## Ru2RhAg (Pmmm)
optB88-vdW results
atomic volume: 15.0 A^3/atom

## In4Ni4BiSb3 (P-43m)
PBEsol results
atomic volume: 20.1 A^3/atom

## LaCdGa2Al (I-4m2)
PET-OMat-S (machine-learned potential) results
atomic volume: 21.9 A^3/atom

## Ti2SnSSe5 (P3m1)
r²SCAN+D3(BJ) results
atomic volume: 23.0 A^3/atom

## Cd5PbSSe5 (R3)
HSE06 results
atomic volume: 29.9 A^3/atom

## AgLaCoAl2 (P4/mmm)
SevenNet-l3i5 (machine-learned potential) results
atomic volume: 20.1 A^3/atom

## Ga5Al3Sb8 (R3m)
PBEsol results
atomic volume: 28.8 A^3/atom

## Ta2Se (P4/nmm), uniaxial strain ε = +2.4% along [100]
optB88-vdW results
atomic volume: 19.6 A^3/atom
observed: unstrained Ta2Se (P4/nmm): volume = 18.67 Å³/atom (diffraction)

## Ti2TaGe6 (C222)
HSE06 results
atomic volume: 15.7 A^3/atom

## Ta4Rh (I4/m)
rev-vdW-DF2 results
atomic volume: 17.1 A^3/atom

## Al3BN4 (P-43m), at 4.5 GPa
r²SCAN results
atomic volume: 9.0 A^3/atom

## WMo7 (I4/mmm)
PBEsol results
atomic volume: 15.4 A^3/atom

## CuGaW2O6 (R3), +0.8% biaxial strain in the (0001) plane
r²SCAN results
atomic volume: 10.5 A^3/atom

## In2GaNSb2 (P3m1), (11-20)-plane biaxial strain: +3%
LDA results
atomic volume: 25.8 A^3/atom

## NaRhS2 (R-3m)
HSE06 results
atomic volume: 21.0 A^3/atom

## NbMoRu (P4/nmm)
SevenNet-l3i5 (machine-learned potential) results
atomic volume: 16.2 A^3/atom

## Ca5VO6 (C2/m), uniaxial strain ε = +1% along [010]
r²SCAN results
remark: not the ground state
atomic volume: 13.1 A^3/atom

## CuNiSb2 (P-3m1)
vdW-DF-C09 results
atomic volume: 18.3 A^3/atom
observed: volume = 18.26 Å³/atom (diffraction)

## Ti3Nb3Al2C4 (P-3m1)
optB88-vdW results
atomic volume: 13.2 A^3/atom

## CsNa2Sb (R3m)
LDA results
atomic volume: 38.9 A^3/atom

## La6Sb3Se2S (C2/m), uniaxial strain ε = -3% along [010]
r²SCAN results
atomic volume: 30.9 A^3/atom

## zinc-blende gallium mononitride (F-43m)
PBEsol results
atomic volume: 11.4 A^3/atom
observed: GaN (P63mc): volume = 11.52 Å³/atom (diffraction)

## Si5C3 (Amm2), at 4 GPa
r²SCAN results
atomic volume: 11.9 A^3/atom

## NaIn3 (I4/mmm)
HSE06 results
atomic volume: 25.9 A^3/atom

## BaSr2ZrAl2O9 (P-3m1), (0001)-plane biaxial strain: +1%
PET-OMat-S (machine-learned potential) results
atomic volume: 12.8 A^3/atom

## CaRhP (I41md)
r²SCAN results
atomic volume: 19.0 A^3/atom

## LuRuIrGa2 (I-4m2)
r²SCAN results
atomic volume: 17.4 A^3/atom

## WC2 (R-3m)
r²SCAN+SOC results
atomic volume: 9.2 A^3/atom

## RbRhTe2 (R-3m)
LDA results
atomic volume: 28.0 A^3/atom

## ordered Mg0.6Zn0.4S (I-4m2)
PBEsol results
atomic volume: 21.2 A^3/atom

## Cd3Zn3S2Se4 (P3m1), uniaxial strain ε = -0.8% along [1-100]
HSE06 results
atomic volume: 24.8 A^3/atom

## MgCo (P4/mmm)
r²SCAN results
atomic volume: 14.4 A^3/atom
observed: MgCo (Fd-3m): volume = 15.57 Å³/atom (diffraction)